- Ba4 Cl5 Sb1 (space group Immm): HSE06 computed band gap 1.93 eV
- half-Heusler LiMgSb (space group F-43m): r2SCAN bulk modulus B_0 40 GPa
- hcp Ti: r²SCAN+rVV10 mean atomic volume 17.2 Å3/atom [experiment: volume 17.66 Å³/atom (diffraction)]
- Al1 Na1 Te3 (space group P21/c): HSE06 computed smallest direct gap 1.68 eV, computed E_g (with SOC) 1.62 eV